DFT results

formula  symmetry  system  method  remark  result  measured
SnSr3Li4SiN6  Cm  -  MACE-MPA-0 (machine-learned potential)  -  K0 75 GPa  -
cubic ZrMgF6  -  -  DFT (PBEsol)  -  wavenumber of the lowest-lying optical phonon at the Brillouin zone centre (negative if imaginary) 26.71 cm^-1; mean high-frequency relative permittivity 2.038; direction-averaged n(0) 1.427; refractive index difference ne − no 0.000  -
PdGe  P2_13  -  DFT (r2SCAN)  without LO-TO splitting  top zone-centre optical mode 166 cm^-1  -
B2 AlIr  -  +1.5% biaxial strain in the (110) plane  DFT (r2SCAN)  -  density of states within about 0.2 eV of the Fermi energy 0.277 states/eV per atom; E_strain 8.081 meV per atom; avg. in-plane stress (+ = tension) 6.253 GPa  -
AlLuSc2O6  R-3  -  mTASK  -  theoretical E_gap 6.11 eV  -
Au2Pd3Sr  P6/mmm  -  PET-OMat-S (machine-learned potential)  -  wavenumber of the lowest-lying optical phonon at the Brillouin zone centre (negative if imaginary) 39.13 cm^-1  -
InIrTiCa  F-43m  -  WC  -  theoretical E_gap 0.69 eV  -
CdSnS2  Pm  on the lattice of SnGeS2  r2SCAN+rVV10  -  mean NN distance 2.543 Å; mean Cd-site bond distance (CN = 3) 2.628 Å  -
Al2In2P3Sb  R3m  +2% biaxial strain in the (11-20) plane, other dimensions held  PET-OMat-S (machine-learned potential)  without LO-TO splitting  top zone-centre optical mode 399 cm^-1  -
V2BaO6  C2/m  -  AM05  doubtful: it relaxed to a cell whose proportions differ from the given one's by over 8%  E_form -2.71 eV/atom  V2BaO6 (C222): formation enthalpy -2280 kJ/mol, or -2.63 eV/atom (298 K, thermochemical tables)
ordered Ge0.2Si0.8  I-4m2  -  Tersoff (force field)  without LO-TO splitting  top zone-centre optical mode 524 cm^-1  -
Pd7Sr  Fm-3m  -  r2SCAN+D3(BJ)-ATM+SOC  -  E_form -0.18 eV/atom  -
CoTa8Si3  P422  -  DFT (PBEsol)  -  density of states within about 0.4 eV of the Fermi energy 0.666 states/eV per atom  -
Ga4Se3S  P63mc  -2.4% biaxial strain in the (0001) plane  SevenNet-0+D3(BJ) (machine-learned potential)  -  E_strain 8.974 meV per atom; avg. in-plane stress (+ = tension) -2.643 GPa  -
Sr3Fe2O5  Immm  -  DFT (r2SCAN)  -  density of states within about 0.2 eV of the Fermi energy 0.213 states/eV per atom; spin polarisation near the Fermi level -53.29 %; largest local magnetic moment (spin contribution) 3.336 μB  ordered moment 2.76 μB (for Fe, at 1.4 K, by neutron diffraction, on a powder)
LiScO2  R-3m  -  hybrid DFT (HSE06)  -  theoretical E_gap 5.32 eV  -